| crystal | symmetry | theory | remark | V/N [A^3/atom] | expt. |
|---|---|---|---|---|---|
| Ag5Na7O16Sb4 | P2, No. 3 | PBEsol | - | 13.1 | - |
| Ni2AuSn2Sb2 | R-3m | r2SCAN | - | 20.2 | - |
| FeMg3O4 | Pm-3m, No. 221 | PBEsol | - | 9.4 | - |
| Co2NiPd5 | P2/m, No. 10 | PBEsol | - | 13.2 | - |
| Mg3ZnGa2P2N8 | P1 | PET-OMAD-S+D3(BJ) (machine-learned potential) | - | 10.7 | - |
| Ag2Ba | P6/mmm, No. 191 | r2SCAN | - | 29.7 | Ag2Ba (Imma): volume = 28.16 Å³/atom (diffraction) |
| AlPt2 | Pnma, No. 62 | EAM (force field) | doubtful: it relaxed to a cell whose proportions differ from the given one's by over 8% | 15.0 | - |
| MoNiTi2 | Fm-3m, No. 225 | r2SCAN | - | 14.4 | - |
| Ge3Hf2Ni4SiTi2 | Cm, No. 8 | HSE06 | - | 15.3 | - |
| CoCr8 | I4/mmm, No. 139 | MACE-MPA-0 (machine-learned potential) | - | 11.7 | - |
| SSn | P2_1/m, No. 11 | rev-vdW-DF2 | - | 24.1 | SSn (Pnma): volume = 24.54 Å³/atom (diffraction) |
| Ga3Pd2RhY3 | P-62m, No. 189 | optPBE-vdW | - | 19.8 | - |
| Pb2SeTe | Pmmm, No. 47 | GFN1-xTB (tight binding) | - | 28.1 | - |
| SSbSeSnY4 | P2/m, No. 10 | HSE06 | - | 26.2 | - |
| NbPd14Ti | Cmmm, No. 65 | r2SCAN | - | 15.0 | - |
| Ge2LaNdNi4Sb2 | Imma, No. 74 | SevenNet-l3i5 (machine-learned potential) | - | 18.6 | - |
| AuC2SbTi4 | P-6m2, No. 187 | PET-OMat-S (machine-learned potential) | - | 14.6 | - |
| Hf7Ru2Ti | P1, No. 1 | r2SCAN | - | 19.4 | - |
| Ag3Cu2PdSn2 | Pm, No. 6 | r2SCAN | - | 16.8 | - |
| CaCd2 | P6_3/mmc, No. 194 | PBEsol | - | 24.1 | - |
| K2SeSnTe | P2_1/m, No. 11 | PBEsol | - | 38.3 | - |
| In2S3Te2 | C2/m, No. 12 | HSE06+D3 | - | 29.2 | - |
| NbW2Mo | Immm | r2SCAN+SOC | - | 16.3 | - |
| AgCrTe2 | R-3m, No. 166 | CHGNet 0.3.0 (machine-learned potential) | - | 28.6 | - |
| RuRh2Pt6 | C2/m | PET-OMAD-S (machine-learned potential) | - | 14.4 | - |
| FH3Zr4 | I-42m, No. 121 | SevenNet-0 (machine-learned potential) | - | 13.7 | - |
| BInP2 | R3m, No. 160 | PBEsol | - | 17.8 | - |
| NiPd3S8 | R-3m, No. 166 | r2SCAN+D3(BJ) | - | 18.8 | - |
| KBaSb | P63/mmc | r2SCAN | - | 39.1 | - |
| InPSZn | R3m, No. 160 | HSE06 | - | 23.1 | - |
| AlC6Nb12Si5 | P-62m, No. 189 | PBEsol | - | 13.7 | - |
| SiTe | Cmc2_1, No. 36 | HSE06+D3(BJ) | - | 26.5 | - |